DFT results

ZrO2 (space group P42/nmc)
functional: TPSS
calculated E_g^dir: 4.358 eV
observed: ZrO2 (tetragonal, P42/nmc): smallest direct gap = 5.87 eV (film, nanostructure, 5 nm layers in Al2O3 nanolaminate, Al2O3 absorption subtracted, optical transmission and reflection)

zinc-blende indium arsenide, under biaxial strain of -2.4% in the (001) plane, other dimensions fixed
functional: PBE0
calculated E_g^dir: 0.285 eV
observed: unstrained InAs (F-43m): band gap = 0.36 eV

CdZn3S3Se (space group R3m), -1.5% [0001] uniaxial strain
functional: HSE06@PBE
calculated E_g^dir: 2.523 eV

InGa2Al3P6 (space group Pm), +1.5% biaxial strain parallel to (010)
functional: HSE06@PBE
calculated E_g^dir: 2.095 eV

PbCdS2 (space group Cm), using the PbCdSe2 cell parameters
functional: rev-vdW-DF2
calculated E_g^dir: 1.558 eV

sodium telluride (Na2Te) (space group P63/mmc)
functional: DFT-r2SCAN
calculated E_g^dir: 1.713 eV

cesium lead chloride (CsPbCl3) (space group R3m), -0.5% biaxial strain parallel to (0001)
functional: RPBE
calculated E_g^dir: 1.897 eV

germanium disulfide (GeS2) (space group P42/nmc)
functional: DFT (LDA)
calculated E_g^dir: 1.005 eV

demicheleite-(I) (BiSI) (space group Pnma), -1.5% uniaxial strain along [010]
functional: PBEsol+D3(BJ)
calculated E_g^dir: 1.708 eV
observed: unstrained BiSI (Pnma): smallest direct gap = 1.63 eV (room-temperature photoluminescence peak)

InAlS3 (space group P63/mmc), +0.5% [11-20] uniaxial strain
functional: AM05
calculated E_g^dir: 1.167 eV

InGaO3 II, +2% biaxial strain parallel to (0001)
functional: HSE06@PBE
calculated E_g^dir: 3.204 eV
observed: unstrained InGaO3 (β-Ga2O3 type, C2/m): band gap = 3.3 eV (approximate)

GeSi2N4 (space group P21/m), -2% biaxial strain parallel to (001)
functional: PBE0@PBE
calculated E_g^dir: 6.044 eV

Sc3AlN4 (space group Cmmm), +0.8% biaxial strain parallel to (001)
functional: HSEsol
calculated E_g^dir: 1.274 eV

cubic strontium titanate
functional: HSE03
calculated E_g^dir: 3.482 eV
observed: smallest direct gap = 3.75 eV (cubic perovskite, Γ-Γ)

sinoite (disilicon dinitride oxide), +3% [010] uniaxial strain
functional: DFT-PBE
calculated E_g^dir: 4.826 eV

titanium dioxide (TiO2) (space group P3121), uniaxially strained by +1.6% along [1-100], zero transverse strain
functional: HSEsol
calculated E_g^dir: 4.945 eV
observed: unstrained TiO2 (anatase, I41/amd): smallest direct gap = 3.5 eV

WSSe (space group P3m1)
functional: HSE06@PBE
calculated E_g^dir: 1.528 eV
observed: WSSe (alloy, P63/mmc): optical gap = 1.77 eV (1 layer, micro-photoluminescence peak)

InAlN2 (space group Cm), +2.4% biaxial strain parallel to (100)
functional: HSE06@PBE
calculated E_g^dir: 2.048 eV
observed: Al0.5In0.5N (alloy, wurtzite, P63mc): optical gap = 2.56 eV (film, sputtered on sapphire, degenerate n-type 10^20-10^21 cm-3, Burstein-Moss shifted)

Ba2BiTaO6 (space group Pmm2), uniaxially strained by +3% along [001], zero transverse strain
functional: DFT-PBE
calculated E_g^dir: 2.349 eV
observed: Ba2BiTaO6 (R-3): band gap = 3.2 eV (film, 40 nm, optical absorption)

Th2N2BrCl (space group P21/m), -3% biaxial strain parallel to (001)
functional: DFT-r2SCAN
calculated E_g^dir: 2.916 eV

Cd2HgS3 (space group I-4m2), +1% biaxial strain in the (001) plane
functional: HSE06@PBE
remark: doubtful: the k-mesh, or the interpolation on it, may be too coarse
calculated E_g^dir: 1.312 eV

Li5AgTe3 (space group P-62m)
functional: HSE06@PBE
calculated E_g^dir: 1.321 eV

platinum dioxide (PtO2), freestanding sheet, biaxially strained in plane by -1.6%
functional: HSE06@PBE
calculated E_g^dir: 3.835 eV

K2Hg3Ge2Se8 (space group C2)
functional: HSE06@PBE
calculated E_g^dir: 2.152 eV